Computed values

Q: What does DFT (PBEsol) give for SnSi2O6 (space group C222, No. 21) (at 12 GPa)?
A: The mean electron mass is 0.50 electron masses.

Q: What does GLLB-SC give for BeZn3S4 (space group P3m1)?
A: The theoretical smallest direct gap is 4.334 eV.

Q: What does DFT (PBE) give for Tm2CoGe2 (space group C2/m, No. 12)?
A: The volume is 19.1 Å³ per atom.

Task: estimate the r2SCAN meta-GGA result for TiV2NbO8 (space group Cmmm) (+1.2% biaxial strain in the (100) plane).
Answer: net moment 0.25 μB per atom

Task: estimate the MACE-MPA-0 (machine-learned potential) result for a two-dimensional (2D) nanosheet of PtS2 (on the lattice of PtSe2).
Answer: lowest optical phonon at the zone centre (negative if imaginary) 278.4 cm⁻¹

Task: estimate the DFT (PBEsol) result for Ti3Co3Ge2Si (space group P-6).
Answer: net moment 0.02 μB per atom

Task: estimate the DFT (PBE) result for ZrNb5 (space group P2/m, No. 10).
Answer: density of states within about 0.2 eV of the Fermi level 1.508 states/eV per atom

Q: What does PBE0@PBE give for M-YTaO4 (space group C2/c)?
A: The theoretical smallest direct gap is 6.796 eV.
Measurements on it find an optical gap of 5.0 eV (single crystal, absorption edge from Tauc plots of polarized transmittance).

Task: estimate the PET-OMat-S (machine-learned potential) result for WNi (space group P4/mmm) (-1.2% biaxial strain in the (001) plane).
Answer: energy relative to the unstrained cell 3.909 meV/atom and mean in-plane stress, positive in tension -3.429 GPa

Q: What does SevenNet-l3i5 (machine-learned potential) give for Ba3HfZrSnO9 (space group Amm2)?
A: The volume is 15.0 Å³ per atom.

Q: What does WC give for Rh (space group Fm-3m)?
A: The volume is 13.6 Å³ per atom.
In experiments on it, the volume is 13.75 Å³/atom (diffraction).

Task: estimate the DFT (PBE) result for CsCl-type CsI (at 2 GPa) (remark: doubtful: the pseudopotential, basis or grid may have caused an error).
Answer: theoretical smallest direct gap 4.274 eV
In experiments on CsI (Pm-3m) at ambient pressure, the band gap is 6.4 eV.

Q: What does DFT (PBE) give for LaYAl2O6 (space group Imm2, No. 44) (+0.5% biaxial strain in the (001) plane)?
A: The energy relative to the unstrained cell is 0.513 meV/atom and the mean in-plane stress, positive in tension is 1.795 GPa.

Task: estimate the DFT (PBEsol) result for Ga3AlAs4 (space group Pmm2) (+2% biaxial strain in the (100) plane).
Answer: mean electron mass 0.03 electron masses

Q: What does DFT (PBE) give for B2 NiAl (space group Pm-3m, No. 221) (+0.75% biaxial strain in the (111) plane)?
A: The density of states within about 0.2 eV of the Fermi level is 0.427 states/eV per atom, the mean Fermi velocity is 6.913 10⁵ m/s, the energy relative to the unstrained cell is 1.454 meV/atom and the mean in-plane stress, positive in tension is 2.629 GPa.

Q: What does DFT-LDA give for Ge2SSe (space group Pmn21)?
A: The mean electron mass is 0.21 electron masses.

Task: estimate the PBE+D4 result for In2AlP2As (space group P3m1).
Answer: hole mass (harmonic mean over directions) 0.167 m_e, shear modulus (Hill average) 33.96 GPa, Young's modulus (Hill average) 87.26 GPa, elastic constant C11 120.1 GPa and elastic constant C12 45.15 GPa

Q: What does SevenNet-l3i5+D3(BJ) (machine-learned potential) give for ScIn3O6 (space group R-3, No. 148)?
A: The shear modulus (Hill average) is 62.97 GPa, the Young's modulus (Hill average) is 167.1 GPa, the highest zone-centre vibration of the computed cell is 601.4 cm⁻¹, the energy relative to the R3 order is -1.418 meV/atom, the Poisson's ratio (Hill average) is 0.327 and the longitudinal speed of sound in a polycrystal is 6.215 km/s.

Q: What does DFT-LDA give for BAs (space group P63/mmc, No. 194) (+1% biaxial strain in the (0001) plane, other dimensions held) (remark: without LO-TO splitting)?
A: The top optical phonon is 815 cm⁻¹.
Experimentally, unstrained BAs (zinc blende, F-43m) has a highest zone-centre phonon of 698 cm⁻¹ (single crystal, 294 K, Raman spectroscopy).

Q: What does SevenNet-l3i5 (machine-learned potential) give for Ce3ZrO8 (space group C2/m) (at 20 GPa)?
A: The volume is 11.9 Å³ per atom.

Q: What does PET-OMat-S (machine-learned potential) give for Pd5Mg3 (space group Pbam, No. 55)?
A: The volume is 15.8 Å³ per atom.

Q: What does DFT-LDA give for CdCl2 (space group Fm-3m, No. 225)?
A: The energy relative to the R-3m structure is 204.9 meV/atom.

Q: What does DFT (PBE) give for NiPd (space group P-6m2, No. 187) (on the lattice of NiCu)?
A: The density of states within about 0.2 eV of the Fermi level is 1.665 states/eV per atom, the mean Fermi velocity is 2.550 10⁵ m/s, the spin polarisation near the Fermi level is -75.28 % and the largest spin moment on one atom is 0.778 μB.

Q: What does PBE0 give for Mo2Se3Te (space group P3m1, No. 156)?
A: The theoretical band gap is 1.73 eV.
When Mo2Se3Te (alloy, P63/mmc) is measured, the optical gap is 1.42 eV (1 layer, photoluminescence peak).